Computed values

compound & symmetry & system & experiment & theory & remark & result \\
\hline
PHF2 & P212121 & +2% biaxial strain in the (001) plane, other dimensions held & - & rev-vdW-DF2 & - & CBM effective mass 1.04 m₀ \\
Lu$_{2}$AlAs$_{3}$ & P$\bar{6}$m2, No. 187 & - & - & DFT-r2SCAN & doubtful: it includes the strain energy of another functional's geometry & formation energy -1.06 eV per atom \\
IrV2RuO6 & R3 & - & - & PET-OMat-S (machine-learned potential) & - & Hill-averaged shear modulus G$_{H}$ 40.62 GPa; isotropic Young's modulus in the Voigt–Reuss–Hill (VRH) scheme 114.4 GPa; C11 230.8 GPa; C12 200.0 GPa; C13 193.3 GPa; C33 238.2 GPa \\
Sn2CSi5 & Cmm2 & -3% uniaxial strain along [100] & - & DFT-PBEsol & - & maximum distance from C to its first-shell neighbors 1.955 Å; mean strain normal to the load axis 1.039 % \\
ZrTi3O8 & C222 & - & - & DFT-PBEsol & - & maximum distance from Zr to its first-shell neighbors 2.111 Å \\
LiAuTe & Fddd, No. 70 & +3% uniaxial deformation along [010] & - & DFT-PBE & - & volume 27.1 Å³/atom \\
ScSnGeSbSe$_{5}$ & P3m1, No. 156 & under biaxial strain of -1% in the (0001) plane & - & DFT-r2SCAN & doubtful: it includes the strain energy of another functional's geometry & E$_{strain}$ -2.693 meV/atom \\
NbO2 & I41/amd & -1% biaxial strain in the (110) plane & unstrained NbO2 (I41/a): volume 11.59 Å³/atom (diffraction) & DFT-PBEsol & - & volume 11.5 Å³/atom \\
PbTi$_{2}$VO$_{7}$ & P2$_{1}$/m, No. 11 & - & - & PBE+U & - & formation energy -2.88 eV per atom \\
AgAlSSe & R3m, No. 160 & under biaxial strain of -1.5% in the (0001) plane & - & DFT-PBE & - & out-of-plane strain normal to (0001) 1.394 % \\
Ca$_{3}$FeN$_{3}$ & P6$_{3}$/m, No. 176 & under biaxial strain of -0.5% in the (0001) plane & - & DFT-PBEsol & - & net spin moment 0.00 μB/atom \\
LaHfTaO$_{6}$ & P312, No. 149 & - & - & DFT-PBE & - & crystal density 7.542 g/cm³; ⟨d$_{NN}$⟩ 2.069 Å; a-axis lattice constant 5.415 Å; c-axis lattice parameter 5.154 Å; ⟨d$_{NN}$⟩ (Hf site, 6-fold coordination) 2.085 Å \\